Calculations on the Cs₂PdAu₂ (110) surface [Cmcm, No. 63] with r2SCAN+rVV10 yield an E_surf of 0.29 J/m2.

Calculations on the BaLu₂S₄ (001) surface [Pnma, No. 62] with r2SCAN+rVV10 yield an E_surf of 0.88 J/m2.

Calculations on NbCl₃ [Amm2, No. 38] with r2SCAN+rVV10 (remark: the magnetic order is undecided) yield a total magnetic moment per atom of 0.00 Bohr magnetons per atom.

Calculations on Tm2BiAuV4O16 [P-4m2] with r²SCAN (remark: 4f moments left out) yield a total magnetic moment per atom of 0.00 Bohr magnetons per atom.

With HSE06, we obtain for LiCa₇V₄O₁₂ [P3m1, No. 156] an electronic dielectric constant of 4.00, a lowest Γ-point optical vibrational wavenumber of 154 cm^-1 and a highest phonon frequency at Γ with the non-analytical term correction of 606 cm^-1.

With HSE06, we obtain for Sr5Ta6O20 [P-1] a calculated band gap E_g of 4.29 eV.

With r²SCAN, we obtain for the (-311) face of La₁₆O₂₃(O₂) [P1, No. 1] an E_surf of 0.72 J/m2.

With r²SCAN, we obtain for Mn3Fe2 [R-3m] a mass density of 6.80 g cm⁻³, a decomposition energy ΔE_d (compound minus competing phases) of 157 meV atom⁻¹, a crystal binding energy relative to isolated atoms of 3.65 eV per atom and an electronic DOS g(E_F) of 0.74 per eV per atom.

With r²SCAN, we obtain for the Hf₂N₂Se (01-11) surface [P-3m1, No. 164] an E_surf of 1.02 J/m2.

With r²SCAN, we obtain for the ThNiCu₂ (10-14) surface [R-3m, No. 166] (no spin) an E_surf of 1.51 J/m2.

With r²SCAN, we obtain for the (101) surface of Zr36Ni11BiN12 [Pmm2] (no spin) an E_surf of 1.67 J/m2.

Calculations on In6IrO12 [R-3] with r²SCAN yield a cell volume per atom of 12.2 Å3/atom.

With r²SCAN, we obtain for Bi₂Si₃O₉ [P6₃/m, No. 176] a compression modulus of 58 GPa.

With r²SCAN, we obtain for ZnWO₄ [P-43m, No. 215] a hole self-trapping energy of 0.19 eV and a hole polaron level above the VBM of 1.11 eV.

Calculations on LaNi₂Al₃ [P6/mmm, No. 191] with r²SCAN yield a total magnetic moment per atom of 0.00 Bohr magnetons per atom.

With r2SCAN+U, we obtain for NiF₃ [R-3, No. 148] a calculated band gap E_g of 1.40 eV.

With rev-vdW-DF2, we obtain for TiTaS₄ [C2/c, No. 15] a total magnetic moment per atom of 0.00 Bohr magnetons per atom.

Calculations on Ba₃Mg₂Sn₃ [Cmcm, No. 63] with r²SCAN yield a compression modulus of 32 GPa.

Calculations on Cr₄C₃ [C2/m, No. 12] with r²SCAN yield a cell volume per atom of 9.8 Å3/atom.

With r²SCAN, we obtain for NdSmGa2O6 [P21/m] a cell volume per atom of 11.5 Å3/atom.

Calculations on SnTa₂O₆ [Pnma, No. 62] with r²SCAN yield a cell volume per atom of 13.6 Å3/atom. Experimentally, SnTa2O6 (Cc) has a volume of 12.85 Å³/atom (diffraction).

With vdW-DF-cx, we obtain for CsSi3BP4 [P21/m] a cell volume per atom of 23.1 Å3/atom.

Calculations on PbI2 [Cccm] (carriers: holes) with HSE06 with spin-orbit coupling where it matters, at 300 K yield a valence-band DOS effective mass m_d* from HSE06 of 0.73 m₀.

Calculations on CsBSe2 [R-3c] with HSE06 yield a cell volume per atom of 36.2 Å3/atom.